Calculated properties

PBE run on CaMg2As2 in P-3m1, neutral H interstitial, 30-atom cell finished: maximum atomic displacement in the host lattice = 0.104 Å
PET-OMat-S (machine-learned potential) run on C₄RuSc₃ in Immm, no. 71 finished: average volume per atom = 12 Å^3/atom; vs experimental value: volume 11.51 Å³/atom (293 K, diffraction)